First-principles data

Task: estimate the GGA-PBEsol result for rhombohedral TiBiFe2O6 in R3, #146.
Answer: volume 11.3 Å^3/atom

Q: What does GGA-PBE give for Ta3Nb2VN6 in P-6?
A: The volume is 11.2 Å^3/atom.

Q: What does PBE+D3(BJ) give for WHfS4 in R3m?
A: The volume is 19.0 Å^3/atom.

Task: estimate the PBE+D4 result for rhombohedral AuZn in R-3m, #166.
Answer: volume 15.8 Å^3/atom
In experiments on AuZn (Pm-3m), the volume is 15.58 Å³/atom (diffraction).

Task: estimate the PBE+D3(BJ) result for trigonal zirconium ditelluride in P-3m1, #164 (+1% biaxial strain in the (0001) plane).
Answer: volume 28.5 Å^3/atom

Task: estimate the GGA-PBE result for monoclinic AuInSn3 in Cc, #9.
Answer: volume 26.2 Å^3/atom

Q: What does MACE-MPA-0 (machine-learned potential) give for monoclinic YScSi2O7 in C2, #5?
A: The volume is 12.5 Å^3/atom.

Task: estimate the LDA+U result for orthorhombic CoNiF4 in Cmmm, #65 (+3.6% biaxial strain in the (001) plane) (remark: doubtful: the cell isn't fully relaxed).
Answer: volume 11.1 Å^3/atom

Task: estimate the r²SCAN result for trigonal Ga2AlPSb2 in P3m1, #156 (+1.5% biaxial strain in the (0001) plane).
Answer: volume 26.8 Å^3/atom

Q: What does PET-OMat-S (machine-learned potential) give for Ta2VN3 in P-6 (-2.25% biaxial strain in the (0001) plane)?
A: The volume is 10.5 Å^3/atom.

Q: What does GGA-PBE give for Hf3Se4Te2 in C2/m (at 1.5 GPa)?
A: The volume is 27.2 Å^3/atom.

Q: What does GGA-PBE give for orthorhombic Cu3TaAs2I2 in Cmm2, #35 (at 3 GPa)?
A: The volume is 23.7 Å^3/atom.

Task: estimate the MACE-MPA-0+D3(BJ) (machine-learned potential) result for NbAsO5 in P4/nmm.
Answer: volume 13.5 Å^3/atom

Task: estimate the GGA-PBEsol result for orthorhombic Mg2Cd2SeTe3 in Fmm2, #42 (+0.8% biaxial strain in the (001) plane).
Answer: volume 32.1 Å^3/atom

Q: What does r²SCAN+D4 give for AlB3N4 in Imm2?
A: The volume is 9.9 Å^3/atom.

Q: What does SevenNet-0 (machine-learned potential) give for cubic LuIn3 in Pm-3m, #221?
A: The volume is 24.6 Å^3/atom.
Measurements on it find a volume of 23.59 Å³/atom (diffraction).

Task: estimate the GGA-PBEsol result for CrB-type nickel monoboride.
Answer: volume 7.8 Å^3/atom
In the lab, it shows a volume of 8.02 Å³/atom (diffraction).

Task: estimate the PBE+U result for monoclinic LiCu2CrF7 in C2/c, #15.
Answer: volume 12.5 Å^3/atom

Q: What does DFT-LDA give for monoclinic GeSiAs2Cl2 in C2, #5?
A: The volume is 26.5 Å^3/atom.

Task: estimate the GFN1-xTB (tight binding) result for SnSi in Pmma.
Answer: volume 27.2 Å^3/atom

Task: estimate the GGA-PBEsol result for Ni9Al2Ge in P-3m1.
Answer: volume 10.9 Å^3/atom

Q: What does TPSS give for trigonal TiMoN in P3m1, #156?
A: The volume is 12.2 Å^3/atom.

Task: estimate the GGA-PBE result for Sc3InAlN5 in C2/c.
Answer: volume 11.2 Å^3/atom

Task: estimate the GGA-PBE result for AlAg in C2/m (+1% biaxial strain in the (100) plane).
Answer: volume 17.0 Å^3/atom
Measurements on unstrained AlAg (R-3m) find a volume of 17.18 Å³/atom (diffraction).